Computed values

crystal	space group	case	theory	remark	result	measured
Al₂(CN₂)₃	R-3c	-	HSE06	-	theoretical band gap 4.21 eV	-
TaNiAl	Imma	-	r2SCAN	the magnetic order is undecided	highest magnetic moment on any atom 0.15 μB; saturation magnetization 0.09 T; Fermi-level spin polarization magnitude 11 %; energy advantage of parallel spin alignment over the best alternative arrangement 2 meV per magnetic atom	-
LiNiSn	P6₃/mmc	-	HSE06	-	theoretical band gap 0.00 eV	-
Ti5V4C6	C2/m	-	r2SCAN	-	cell volume per atom 11.0 A^3/atom	-
orthorhombic VPO₄	Cmcm	-	r2SCAN	-	highest magnetic moment on any atom 1.50 μB; saturation magnetization 0.00 T; energy advantage of parallel spin alignment over the best alternative arrangement -32 meV per magnetic atom	ordered moment = 0.8 μB (for V, at 2 K, by neutron diffraction, on a powder)
Tl₂NbV₅O₁₆	P2₁/m	metal: Na	r2SCAN	-	reductive stability limit versus sodium metal 3.01 V; Q_red (first step, Na uptake) 32 mAh/g	-
ThZr₂O₆	C2/m	-	HSE06	-	static dielectric constant 18.2	-
Mg₁₆PdTi₁₅O₄₈	R3	-	r2SCAN	-	formation energy -3.11 eV atom⁻¹	-
TaGe	P4/nmm	-	r2SCAN	-	calculated density 12.58 g/cm³; formation energy ΔE_cp relative to the most competing phases 164 meV atom⁻¹; cohesive energy E_c 6.09 eV atom⁻¹; total density of states (TDOS) at E_F 0.48 per eV per atom	-
Sr₄Bi₂O	I4/mmm	-	r²SCAN+rVV10	-	formation energy -1.74 eV atom⁻¹	-
trirutile-type MgTa₂O₆	-	-	PBE0	-	formation energy -2.99 eV atom⁻¹	-
TiAl3-type TaPt₃	-	-	r2SCAN	-	K_0 287 GPa	-